DFT results

Compound & Symmetry & Case & Functional & Result & experimental value \\
\hline
BaScAuS$_{3}$ (barium scandium gold sulfide) & No. 63 & Au-site Zn (Zn$_\text{Au}$), 1 in 6 & r²SCAN & unit cell dimension a 3.981 angstrom; cell length b 13.66 angstrom; unit cell dimension c 10.04 angstrom; average of the 4 shortest interatomic distances from the doping site 2.307 angstrom; per-atom volume change ΔV/V$_{0}$ -0.586 % & - \\
glaserite-type K$_{3}$YV$_{2}$O$_{8}$ & - & - & r²SCAN & unit cell dimension a 5.922 angstrom; unit cell dimension c 7.526 angstrom & a = 5.889, c = 7.63 Å (293 K, diffraction) \\
ZrNi$_{2}$Ge$_{3}$ (zirconium nickel germanide) & No. 139 & Ge-site As (As$_\text{Ge}$) (5-fold site), 1 in 12 & r²SCAN & unit cell dimension a 3.922 angstrom; unit cell dimension c 23.83 angstrom; average of the 5 shortest interatomic distances from the doping site 2.315 angstrom; per-atom volume change ΔV/V$_{0}$ -0.122 % & - \\
Ba$_{2}$TiRuO$_{6}$ (barium titanium ruthenium oxide) & No. 139 & Ba-site Sr (Sr$_\text{Ba}$), 1 in 6 & r²SCAN & unit cell dimension a 5.634 angstrom; unit cell dimension c 7.968 angstrom; average of the 12 shortest interatomic distances from the doping site 2.789 angstrom; per-atom volume change ΔV/V$_{0}$ -0.983 % & - \\
FeAlGe (iron aluminum germanide) & No. 131 & Fe-site Co (Co$_\text{Fe}$), 1 in 8 & r²SCAN & unit cell dimension a 4.019 angstrom; unit cell dimension c 5.353 angstrom; average of the 10 shortest interatomic distances from the doping site 2.467 angstrom; per-atom volume change ΔV/V$_{0}$ -0.019 % & - \\
Li$_{5}$ReN$_{4}$ (lithium rhenium nitride) & No. 59 & Re-site Tc (Tc$_\text{Re}$), 1 in 4 & r²SCAN & unit cell dimension a 6.584 angstrom; cell length b 6.667 angstrom; unit cell dimension c 4.859 angstrom; per-atom volume change ΔV/V$_{0}$ -0.497 % & - \\
In5Ga3As8 & R3 & Cd substituting for Ga, 1 in 6 & r²SCAN & unit cell dimension a 10.31 angstrom; unit cell dimension c 12.61 angstrom; average of the 4 shortest interatomic distances from the doping site 2.690 angstrom; per-atom volume change ΔV/V$_{0}$ 0.782 % & - \\
gamma-indium(II) selenide & No. 160 & Se-site Pd (Pd$_\text{Se}$) (site 1 of 2), 25% Pd & r2SCAN+rVV10 & unit cell dimension a 3.953 angstrom; unit cell dimension c 23.77 angstrom; average of the 3 shortest interatomic distances from the doping site 2.703 angstrom; per-atom volume change ΔV/V$_{0}$ -8.898 % & - \\
scheelite-type barium molybdate(VI) & - & Mo-site Rh (Rh$_\text{Mo}$), 1 in 4 & GGA-PBEsol & unit cell dimension a 5.566 angstrom; unit cell dimension c 12.68 angstrom; average of the 4 shortest interatomic distances from the doping site 1.787 angstrom; per-atom volume change ΔV/V$_{0}$ 0.079 % & - \\
La-Ir-Pd-Al compound LaIr$_{2}$PdAl$_{4}$ & No. 166 & Al-site Ga (Ga$_\text{Al}$) (13-fold site), 1 in 16 & r²SCAN & unit cell dimension a 4.237 angstrom; unit cell dimension c 27.25 angstrom; average of the 13 shortest interatomic distances from the doping site 2.797 angstrom; per-atom volume change ΔV/V$_{0}$ 0.074 % & - \\
NaInSb (sodium indium antimonide) & No. 1 & Sb-site Te (Te$_\text{Sb}$) (8-fold site), 1 in 12 & r²SCAN & unit cell dimension a 4.574 angstrom; cell length b 5.903 angstrom; unit cell dimension c 7.732 angstrom; average of the 8 shortest interatomic distances from the doping site 3.230 angstrom; per-atom volume change ΔV/V$_{0}$ 1.242 % & - \\
Pt$_{5}$NiGe$_{3}$ (platinum nickel germanide) & No. 38 & - & r²SCAN & unit cell dimension a 3.576 angstrom; cell length b 11.52 angstrom; unit cell dimension c 6.523 angstrom; density ρ 15.47 g/cm^3; ⟨d$_{NN}$⟩ 2.449 angstrom; shortest interatomic distance 2.385 angstrom & - \\